Calculated properties

r2SCAN+rVV10 predicts that AlNaS2 in I-42d has a V/N of 22 Å³/atom.

DFT-r2SCAN predicts that Ac2CuRbSe3Te in R3m has a density ρ of 6.01 g/cc, a decomposition energy (negative if stable) of 78 meV atom⁻¹ and an energy of cohesion of 4.39 eV per atom.

DFT-PBEsol gives W4CrSiB2 in I4/mcm (wavelength: 633, thickness: 10) a minimum plasma energy over polarizations of 4.59 eV, an intermediate-to-maximum principal plasma frequency ratio of 0.92, a reflectance at 633 nm of 65 %, a localized surface plasmon resonance quality factor −ε1/ε2 at 633 nm of 0.64, a L* of 77 and a CIELAB a* of 8.

DFT-r2SCAN predicts that lithium niobate-type magnesium titanate (remark: the crystal is unstable) has a negative of the reaction energy with ice of 0.22 eV per molecule.

r2SCAN+rVV10 predicts that RbIBr2 in Pnma has a calculated band gap of 2.3 eV.

DFT-PBEsol predicts that ILa2Ru2 in P63/mmc has a frequency of the lowest-lying optic mode at the zone centre of 25 1/cm and a highest Γ-point phonon frequency without LO–TO splitting of 171 1/cm.

r2SCAN+rVV10 gives Bi5Sr3Zr in P63/mcm a formation energy of -0.8 eV per atom.

DFT-r2SCAN gives AsClCuSc in P-3m1 a density ρ of 4.46 g/cc, a decomposition energy (negative if stable) of 39 meV atom⁻¹ and an energy of cohesion of 4.33 eV per atom.

DFT-r2SCAN gives Cr3Mn2Si9Zn in C2 a V/N of 12 Å³/atom.

DD-r2SCANH with spin-orbit coupling gives CdCs2F4 in I4/mmm a calculated band gap of 9.1 eV.

anisotropic Eliashberg theory in r2SCAN gives D019 YAl3 in P63/mmc an anisotropic Eliashberg Tc (r2SCAN) of 0.0 K.

G0W0 with spin-orbit coupling gives Ruddlesden-Popper barium orthoplumbate a calculated band gap of 2.7 eV. When it is measured, the band gap is 1.45 eV (powder, diffuse reflectance).

DFT-PBEsol gives GePa in Fm-3m a resistivity of a square wire of width 8 nm at room temperature of 21.7 μΩ-cm.

DFT-PBEsol predicts that RhCuH in P4/mmm has a twice the first moment of the Eliashberg function α²F(ω) of 510 meV² and an Allen–Dynes logarithmic average frequency of 17.4 meV.

r2SCAN+rVV10 predicts that Sr4H4I3Br in Pmm2 has a formation energy of -1.4 eV per atom.

DFT-r2SCAN predicts that Zr3Co3Sb4 in Fdd2 has a density ρ of 8.20 g/cc, an energy of cohesion of 4.65 eV per atom and a DOS(EF) of 0.312 per eV per atom.

DFT-r2SCAN predicts that defect chalcopyrite mercury gallium telluride has a density ρ of 6.17 g/cc, a decomposition energy (negative if stable) of -20 meV atom⁻¹ and an energy of cohesion of 2.55 eV per atom. In the lab, it shows a density of 6.481 g/cm³ (tetragonal defect chalcopyrite type, X-ray density).

an independent-particle absorption spectrum (r2SCAN, shifted to HSE06's gap) predicts that calcium thiocyanate in P-421m (gap: HSE06, wavelength: 546, thickness: 500) (remark: on HSE06's gap) has an α(546 nm) of 0.00 per μm, a photovoltaic efficiency limit for an absorber thickness of 500 nm of 0.0 %, a refractive index n (λ = 546 nm) of 2.05, a 546 nm birefringence of 0.837 and a reciprocal dispersive power of 20.8.

DFT-HSE06 gives RbRh2TaO6 in R-3 a calculated band gap of 3.6 eV.

DFT-r2SCAN gives Cu3PdTaTe4 in Cm a total magnetic moment per atom of 0.0 μ_B/atom.

DFT-r2SCAN predicts that CaMg7B2 in P3m1 has a formation energy of 0.0 eV per atom.

r2SCAN+rVV10 gives hexagonal barium hydride a V/N of 17 Å³/atom. When BaH2 (Pnma) is measured, the volume is 18.54 Å³/atom (diffraction).

DFT-r2SCAN gives INaO6Sr2 in P21/c (temperature: 300) a proportion of heat-carrying phonon scattering due to four-phonon interactions in an r2SCAN BTE calculation at room temperature of 12 % and a κ-weighted median phonon MFP (r2SCAN, BTE, 300 K) of 21.4 nm.

DFT-r2SCAN predicts that KTe2Y3Zn4 in R-3m has a formation energy of -0.9 eV per atom.

a learned potential, which relaxed it where DFT didn't gives Be3PdSi2Ti3 in P-62m an equilibrium volume predicted by a machine-learned interatomic potential of 12.85 Å³/atom, a MLIP formation energy of the MLIP-relaxed structure of -0.538 eV per atom and an energy above hull after MLIP-only relaxation of 48 meV atom⁻¹.

the Bethe-Salpeter equation (on r2SCAN's bands) predicts that I-phase copper(I) tetrathiomolybdate has a BSE-calculated electron–hole binding energy of the lowest-lying spin-singlet exciton of 0.377 eV, an energy of the first non-dark singlet exciton relative to the lowest singlet of 103 meV and a ΔEST of 222.2 meV.

DFT-r2SCAN gives BaGaNaNi in Cmcm (wavelength: 633, thickness: 10) a minimum plasma energy over polarizations of 1.51 eV, an intermediate-to-maximum principal plasma frequency ratio of 0.98, a reflectance at 633 nm of 53 %, a localized surface plasmon resonance quality factor −ε1/ε2 at 633 nm of 0.55, a L* of 75 and a CIELAB a* of 0.00.

DFT-HSE06 predicts that CrCuF6 in P-1 has a density ρ of 3.71 g/cc.

DFT-r2SCAN predicts that GaTeY in P-3m1 has a total magnetic moment per atom of 0.0 μ_B/atom.

DFT-r2SCAN gives CaGa2Ge2O8 in P-1 a clamped-ion permittivity ε∞ computed with the r2SCAN functional of 3.27.

rev-vdW-DF2 predicts that bismuth telluroiodide in P3m1 has a V/N of 38 Å³/atom.

DFT-r2SCAN gives Au2Ra3 in R-3 a density ρ of 8.54 g/cc, a decomposition energy (negative if stable) of 12 meV atom⁻¹, an energy of cohesion of 2.83 eV per atom and a DOS(EF) of 0.66 per eV per atom.